Benchmark for C6H6N2O (P21/c)

Volume
- calculated, r²SCAN+rVV10: 8.87 Å³/atom
- measured: 9.66 Å³/atom (173 K, diffraction)
- measured: 9.32 Å³/atom (90 K, diffraction)
- measured: 10.04 Å³/atom (300 K, diffraction)